Task: estimate the r²SCAN result for NaAg2AlCl6 (R3) (remark: without LO-TO splitting).
Answer: top optical phonon 329 cm⁻¹

Task: estimate the r²SCAN result for CdZnTe₂ (Pmc2₁, orthorhombic) ([100]–[001] shear strain: +3%).
Answer: lowest optical phonon at the zone centre (negative if imaginary) 31.27 cm⁻¹, mean electronic relative permittivity 7.535 and long-wavelength refractive index (mean over directions) 2.745

Task: estimate the PBEsol result for Zn₂Sb₂O₇ (C2/c, monoclinic).
Answer: static permittivity 10.8

Task: estimate the HSE06 result for Nb₃Ru (Immm, orthorhombic).
Answer: energy of formation -0.30 eV per atom

Q: What does r²SCAN give for Cu₂In₃ (P-3m1, trigonal)?
A: The energy of formation is 0.02 eV per atom.

Task: estimate the r²SCAN result for ZnBeAsH (P3m1).
Answer: volume 13.0 Å³ per atom

Task: estimate the PET-OMat-S (machine-learned potential) result for W₂IrPt (Pmmm, orthorhombic).
Answer: bulk modulus 299 GPa

Task: estimate the optPBE-vdW result for Ca2AuMg (P4/mmm).
Answer: energy of formation -0.44 eV per atom

Q: What does r²SCAN give for BaPdTe (F-43m, cubic)?
A: The mean electron mass is 0.13 electron masses.

Q: What does rVV10 give for Pt₃Se₄Te₂ (P3m1, trigonal) ([11-20] axis strained uniaxially by +1.6%)?
A: The lowest optical phonon at the zone centre (negative if imaginary) is 28.66 cm⁻¹.

Task: estimate the rVV10 result for CaS₂O₆ (R3, rhombohedral).
Answer: lowest optical phonon at the zone centre (negative if imaginary) 92.49 cm⁻¹

Task: estimate the r²SCAN result for Rh₂In₂Sn (P-3m1, trigonal) ((0001) biaxial strain, ε = -1.5%).
Answer: volume 18.8 Å³ per atom

Q: What does PBEsol give for chalcopyrite CuInSe2 (I-42d)?
A: The elastic constant C44 is 31.97 GPa, the highest zone-centre vibration of the computed cell is 210.6 cm⁻¹, the Poisson's ratio (Hill average) is 0.341, the longitudinal speed of sound in a polycrystal is 4.009 km/s, the transverse speed of sound in a polycrystal is 1.971 km/s and the elastic Debye temperature is 228.1 K.
In experiments on it, the Poisson's ratio is 0.35 (polycrystal, 295 K, from pulse-echo speeds of sound), the longitudinal speed of sound is 4.143 km/s (polycrystal, 295 K, ultrasonic pulse-echo), the transverse speed of sound is 1.982 km/s (polycrystal, 295 K, ultrasonic pulse-echo) and the Debye temperature is 222 K (chalcopyrite, calorimetric, 0 K value, low-temperature specific heat).

Task: estimate the rev-vdW-DF2 result for LaTaO4 (Cmc21) (-1% uniaxial strain along [010]).
Answer: volume 13.5 Å³ per atom
When unstrained LaTaO4 (Cmc21) is measured, the volume is 13.61 Å³/atom (diffraction).

Q: What does HSE06 give for Ga₃AlP₄ (P-43m, cubic)?
A: The calculated smallest direct gap is 2.330 eV.

Task: estimate the HSE12s+SOC result for GaAl₇N₄P₄ (R3m, rhombohedral).
Answer: calculated smallest direct gap 0.281 eV